Simulation summary

1. Ba4Pt3 in I-43d: r²SCAN theoretical band gap 0.00 eV
2. SnNa2Se3 in P2_1/c: r2SCAN+rVV10 DOS effective mass md* of the conduction band 0.34 mₑ, effective conduction band density of states (300 K) 4.9e+18 cm^-3, CB1–CB2 separation 0.31 eV, effective mass of holes 0.98 mₑ, hole DOS effective mass 1.1 mₑ, VB effective density of states at room temperature 3e+19 cm^-3
3. ScY5N6 in C2/m: r²SCAN Y 4d electron count per atom (filled states) 1.4, centroid of the occupied Y 4d PDOS (E_VBM = 0) -2.08 eV, Sc 3d electron count per atom (filled states) 1.3, centroid of the occupied Sc 3d PDOS (E_VBM = 0) -1.89 eV, N 2p electron count per atom (filled states) 4.2, centroid of the occupied N 2p PDOS (E_VBM = 0) -1.86 eV
4. Al3Ti4Sc2C3 in C2/c: r²SCAN (remark: metallic, and in good metals electrons carry most of the heat) B/G ratio 1.28, compressional wave velocity 8.36 km s⁻¹, transverse speed of sound 5.17 km s⁻¹, average speed of sound 5.70 km s⁻¹, Debye temperature θD 693 K, glass limit of κ_lat 1.7 W/mK
5. SnSc3Te2 in C2/m: r2SCAN+rVV10 perceptual lightness L* 69, CIELAB a* 2, b* (CIELAB color) 2, CIELAB chroma C* 3
6. rhombohedral BiI3 in R-3: r2SCAN+rVV10 shifted to the HSE06 gap n(0) 2.63, ion-clamped dielectric constant 6.90, real part of the complex refractive index at 589 nm 2.94, Δn(λ → ∞) 0.045, Δn at 589 nm 0.087, V-number 6.1 [measured: refractive index 3.13 (single crystal, at 1000 nm), electronic permittivity 7.1 (in the basal plane), size of the birefringence 0.22 (single crystal, at 1200 nm, 295 K, uniaxial negative)]
7. PdPt5 in P4/mmm: HSE theoretical band gap 0.00 eV
8. ordered NiGa0.75Al0.25 in R3: r²SCAN shear modulus G 75.5 GPa, E-modulus 197 GPa, transverse contraction ratio 0.30, D_calc 8.04 g/cc, B 168 GPa, A^U 0.08
9. Cs3TiCl6 in C2/c: r2SCAN+U+rVV10 shifted to the HSE06 gap n(589 nm) at 27° from c 1.73, index of refraction along b at a wavelength of 589 nm 1.73, RI at 589 nm (vibration direction 37° from a) 1.75
10. GaPbF5 in I4/m: r²SCAN ⟨V_Bader⟩(Pb) 21.2 Å³, ⟨V_Bader⟩(Ga) 6.4 Å³, ⟨V_Bader⟩(F) 13.9 Å³
11. In3ZnZr2 in Cmmm: r²SCAN In 5p electron count per atom (filled states) 2.3, EF-referenced center of mass of the occupied In 5p partial DOS -3.12 eV
12. CeLiNaS3 in P2_1/m: r2SCAN shifted to the HSE06 gap theoretical onset energy in excess of the band gap Eg 0.24 eV, E_onset (direct absorption, α = 10/μm) 2.48 eV, 589 nm absorption coefficient due to k-conserving transitions 0.00 per μm, ideal solar cell efficiency for a 0.5 μm thick absorber with direct absorption only 14.5 %
13. D019 Al3Y: r²SCAN 4d-projected local density of states at the Fermi level per eV per yttrium atom 0.54, 3p-projected local density of states at the Fermi level per eV per aluminum atom 0.22
14. PHSF2 in P2_1/c: r2SCAN+rVV10 energy spacing of the two uppermost valence bands 0.00 eV
15. KSc5Po8 in C2/m: r2SCAN+rVV10 nearest-neighbour bond length d(Sc–Po) 2.93 angstrom, nearest-neighbour bond length d(K–Po) 3.90 angstrom
16. CeLa2Rb3O6 in C2/m: r2SCAN+U shifted to the HSE06 gap n(0) 1.84, ion-clamped dielectric constant 3.38, real part of the complex refractive index at 589 nm 1.88, Δn(λ → ∞) 0.076, Δn at 589 nm 0.078, E_onset (direct absorption, α = 1/μm) 3.18 eV
17. Sr2Ni4ZnAs3 in P-4m2: r²SCAN (remark: metallic, and in good metals electrons carry most of the heat) B/G ratio 2.13, compressional wave velocity 4.88 km s⁻¹, transverse speed of sound 2.62 km s⁻¹, average speed of sound 2.93 km s⁻¹, Debye temperature θD 339 K, glass limit of κ_lat 0.85 W/mK
18. AgCoTi4 in P4/mmm: r²SCAN d ln M/d ln V 2.14, B 129 GPa
19. GaBr in C2/m: r2SCAN+rVV10 electron effective mass parallel to the layers 0.41 mₑ, DOS effective mass md* of the conduction band 0.51 mₑ, effective conduction band density of states (300 K) 9e+18 cm^-3, CB1–CB2 separation 0.57 eV, effective mass of holes 0.19 mₑ, intralayer hole effective mass 0.13 mₑ
20. Ca2Rh4PdSb3 in P-4m2: r²SCAN (remark: metallic, and in good metals electrons carry most of the heat) B/G ratio 4.25, compressional wave velocity 4.38 km s⁻¹, transverse speed of sound 1.85 km s⁻¹, average speed of sound 2.09 km s⁻¹, Debye temperature θD 229 K, glass limit of κ_lat 0.61 W/mK
21. CsSb2S4 in P-1: r2SCAN+rVV10 S–S nearest-neighbor distance 2.09 angstrom, nearest-neighbour bond length d(Sb–S) 2.43 angstrom, nearest-neighbour bond length d(Cs–S) 3.47 angstrom
22. LaMgGa in Pnma: r²SCAN λ_dip (reflectance) 650 nm, dip reflectivity R_dip 55 %
23. UHSe2 in R3m: r2SCAN+rVV10 volume 20.7 A^3/atom
24. SrNiIrAs2 in I-4m2: r²SCAN volume 19.4 A^3/atom